Comparing methods with experiment: volume

RbC4O4N3H2 (P21/c). Experiment gives 11.94 Å³/atom (298 K, diffraction). Calculations give 11.21 Å³/atom with r2SCAN+rVV10 and 11.92 Å³/atom with r²SCAN.

C3H9Li2NO7S (P-1). Experiment gives 9.17 Å³/atom (296 K, diffraction). Calculations give 8.68 Å³/atom with r2SCAN+rVV10.

K4W2OCl10 (I4/mmm). Measurements give 26.40 Å³/atom (diffraction). Calculations give 25.7 Å³/atom with r2SCAN+U+rVV10 and 25.49 Å³/atom with r2SCAN+rVV10.

CsAu3Se2 (P-3m1). Experiment gives 29.64 Å³/atom (diffraction). Calculations give 34.41 Å³/atom with HSE06, 29.62 Å³/atom with PBEsol and 31.52 Å³/atom with r²SCAN.

pašavaite (Pd3Pb2Te2). In the lab it is 23.04 Å³/atom (diffraction). Calculations give 24.49 Å³/atom with r²SCAN, 24.79 Å³/atom with PBE and 23.62 Å³/atom with r2SCAN+rVV10.

CuHgSI (Pna21). Experiment gives 26.11 Å³/atom (diffraction) and 26.18 Å³/atom (diffraction). Calculations give 27.04 Å³/atom with HSE06, 25.45 Å³/atom with PBEsol and 27.37 Å³/atom with PBE.

C3O6N8 (P21212). In the lab it is 12.33 Å³/atom (130 K, diffraction). Calculations give 12.21 Å³/atom with r2SCAN+D4 and 11.84 Å³/atom with r2SCAN+rVV10.

LaNi5 (P6/mmm). Measurements give 14.42 Å³/atom (diffraction) and 14.46 Å³/atom (diffraction). Calculations give 13.21 Å³/atom with LDA.

rock-salt ErSb (Fm-3m). Measurements give 28.46 Å³/atom (diffraction). Calculations give 30.44 Å³/atom with PBE, 28.88 Å³/atom with r²SCAN and 28.8 Å³/atom with PBEsol.

FeTi4S8 (C2/m). In the lab it is 17.82 Å³/atom (diffraction). Calculations give 18.03 Å³/atom with r²SCAN, 16 Å³/atom with PBEsol and 16.92 Å³/atom with CHGNet 0.3.0 (machine-learned potential).

double perovskite NaPr2IrO6. Measurements give 13.03 Å³/atom (diffraction). Calculations give 13.14 Å³/atom with r²SCAN.

Remeika phase Sr3Rh4Sn13. Experiment gives 23.54 Å³/atom (diffraction). Calculations give 24 Å³/atom with r²SCAN.

KInBr4 (Pnna). Experiment gives 35.49 Å³/atom (diffraction). Calculations give 33.98 Å³/atom with HSE06+D3, 38.68 Å³/atom with HSE06 and 36.4 Å³/atom with r2SCANh.

CsCl-type TlBr (Pm-3m). Experiment gives 31.52 Å³/atom (diffraction). Calculations give 32.66 Å³/atom with PBE0, 28.21 Å³/atom with LDA and 31.9 Å³/atom with r²SCAN.

ICl3 (P-1). Experiment gives 29.24 Å³/atom (123 K, diffraction) and 30.47 Å³/atom (diffraction). Calculations give 27.63 Å³/atom with PET-OMAD-S+D3(BJ) (machine-learned potential), 29.79 Å³/atom with rVV10 and 33.5 Å³/atom with HSE06+D3.

PrTa3O9 (P21/m). In the lab it is 12.88 Å³/atom (diffraction). Calculations give 13 Å³/atom with r²SCAN.